Comparing methods with experiment: volume

### CH6F6N3P (R-3m)
| source | value | notes |
|---|---|---|
| r2SCAN+rVV10 | 8.85 Å³/atom | calculated |
| rVV10 | 9.2 Å³/atom | calculated |
| r2SCAN+D3(BJ) | 9.016 Å³/atom | calculated |
| HSE06+D3 | 9.274 Å³/atom | calculated |
| r2SCAN+D4 | 9.062 Å³/atom | calculated |
| expt. | 9.95 Å³/atom | diffraction |

### CsNb(PO4)2 (C2/m)
| source | value | notes |
|---|---|---|
| r2SCAN meta-GGA | 16.94 Å³/atom | calculated |
| DFT (PBE) | 17.89 Å³/atom | calculated |
| expt. | 16.70 Å³/atom | diffraction |

### Ni12P5 (I4/m)
| source | value | notes |
|---|---|---|
| r2SCAN meta-GGA | 10.77 Å³/atom | calculated |
| DFT (PBE) | 11.12 Å³/atom | calculated |
| expt. | 11.15 Å³/atom | diffraction |

### NaBeAs (P63/mmc)
| source | value | notes |
|---|---|---|
| vdW-DF3-opt1 | 18.49 Å³/atom | calculated |
| DFT (PBEsol) | 18.51 Å³/atom | calculated |
| BEEF-vdW | 19.15 Å³/atom | calculated |
| HSE06 hybrid DFT | 18.73 Å³/atom | calculated |
| r2SCAN meta-GGA | 18.66 Å³/atom | calculated |
| DFT (PBE) | 19.07 Å³/atom | calculated |
| DFT-LDA | 17.74 Å³/atom | calculated |
| r2SCAN+rVV10 | 18.43 Å³/atom | calculated |
| expt. | 18.85 Å³/atom | diffraction |

### orthorhombic CuS
| source | value | notes |
|---|---|---|
| DFT (PBE) | 17.18 Å³/atom | calculated |
| r2SCAN+rVV10 | 16.49 Å³/atom | calculated |
| rev-vdW-DF2 | 16.89 Å³/atom | calculated |
| PET-OMat-S (machine-learned potential) | 16.96 Å³/atom | calculated |
| r2SCAN meta-GGA | 16.75 Å³/atom | calculated |
| PET-OMAD-S (machine-learned potential) | 16.16 Å³/atom | calculated |
| expt. | 16.71 Å³/atom | 8 K, diffraction |

### DyGa2 (P6/mmm)
| source | value | notes |
|---|---|---|
| DFT (PBE) | 21.82 Å³/atom | calculated |
| SevenNet-0 (machine-learned potential) | 21.06 Å³/atom | calculated |
| r2SCAN meta-GGA | 20.6 Å³/atom | calculated |
| expt. | 20.70 Å³/atom | diffraction |

### C18H12AuS12 (P-1)
| source | value | notes |
|---|---|---|
| r2SCAN+D3(BJ) | 12.71 Å³/atom | calculated |
| DFT-LDA | 11.57 Å³/atom | calculated |
| rVV10 | 12.84 Å³/atom | calculated |
| HSE06+D3(BJ) | 12.56 Å³/atom | calculated |
| r2SCAN+rVV10 | 12.63 Å³/atom | calculated |
| expt. | 12.71 Å³/atom | 9 K, diffraction |
| expt. | 13.08 Å³/atom | 300 K, diffraction |

### YbBi2O4Cl (P4/mmm)
| source | value | notes |
|---|---|---|
| r2SCAN meta-GGA | 16.46 Å³/atom | calculated |
| DFT (PBE) | 17.25 Å³/atom | calculated |
| MACE-MPA-0 (machine-learned potential) | 17.71 Å³/atom | calculated |
| expt. | 16.21 Å³/atom | diffraction |